Computed values

## CdAl2HfO6 (P-3m1), (11-20) surface, 6.8 Å film
HSE06@PBE results
VBM depth below vacuum: 6.7 eV

## PtNi2 (P-3m1)
GGA-PBEsol results
D(E) averaged from about 0.2 eV below to about 0.2 eV above E_F: 1.581 states/eV per atom
avg. Fermi velocity v_F: 2.861 10⁵ m/s
degree of spin polarisation around E_F: -75.07 %
largest single-site spin moment (m_max): 0.737 μB

## NbMoN₂ (#156), neutral Mo on the Nb site (site 2 of 2), simulation box of 32 atoms
GGA-PBE results
D(E) averaged from about 0.4 eV below to about 0.4 eV above E_F: 0.335 states/eV per atom

## FeAg3 (Pm-3m)
EAM (force field) results
remark: not the ground state
bulk modulus B: 132 GPa

## boron nitride (#187), 2D form, 2 ML
rev-vdW-DF2 results
mean NN distance: 1.451 angstrom
z_max − z_min of the atomic positions: 3.286 angstrom
average interlayer distance d: 3.285 angstrom

## Ti3CoPt2GeSi2 (Amm2)
r2SCAN meta-GGA results
remark: doubtful: it includes the strain energy of another functional's geometry
E_form: -0.9 eV atom⁻¹

## HfZrTi₂O₈ (#25), N replacing O (site 4 of 8), sublattice concentration 1/16
r2SCAN meta-GGA results
remark: doubtful: it includes the strain energy of another functional's geometry
ΔE_sub: 5.7 eV

## wurtzite copper monochloride
HSEsol results
computed band gap E_g: 2.3 eV
measured: CuCl (F-43m): band gap 3.4 eV (direct)

## Mg₁₄ZnGa (#38), Au replacing Mg (site 7 of 7), sublattice concentration 1/28
PET-OMat-S (machine-learned potential) results
ΔE_sub: -1.3 eV

## ordered In₀.₅Ga₀.₅Bi (#156), (11-20) facet, film 9.4 angstroms in thickness
PBE+D3 results
computed direct gap E_g,dir: 0.491 eV

## chalcopyrite copper indium selenide (#122), (1 1 0) facet, film 10.2 angstroms in thickness
GGA-PBEsol results
VBM depth below vacuum: 5.0 eV
measured: CuInSe2 (I-42d): ionisation energy 5.65 eV (single crystal, (011) face, photoelectron spectroscopy)

## CoAgCu (#156), (11-20) facet, film 6.6 angstroms in thickness
EAM (force field) results
remark: not the ground state
surface energy: 1.4 J m-2

## Y₂ScInN₄ (#99), (1 1 0) facet, film 9.5 angstroms in thickness
SCAN results
VBM depth below vacuum: 3.6 eV

## C49 TiSi2 (Cmcm), (001) surface, 7.1 Å film
rSCAN results
D(E) averaged from about 0.2 eV below to about 0.2 eV above E_F: 0.424 states/eV per atom

## Sc₄IrCuZn₂ (#166), Y replacing Sc (next to 1 Cu, 3 Ir and 4 Zn), sublattice concentration 1/16
optB88-vdW results
remark: doubtful: the average over energy may be far from the value at the Fermi level itself, and can even change the other way
D(E) averaged from about 0.4 eV below to about 0.4 eV above E_F: 0.672 states/eV per atom

## TaV₄Cr (#216), Mo replacing Ta, sublattice concentration 1/4
GGA-PBE results
a: 6.973 angstrom
mean dopant–neighbour distance over the 16 closest atoms: 2.915 angstrom
lattice volume change on a per-atom basis: -0.687 %